Benchmark for KZn(CO3)F (P-6c2)

Volume: calculated: r2SCAN+rVV10 12.73 Å³/atom; DFT (r2SCAN) 12.95 Å³/atom | lab: 13.02 Å³/atom (293 K, diffraction)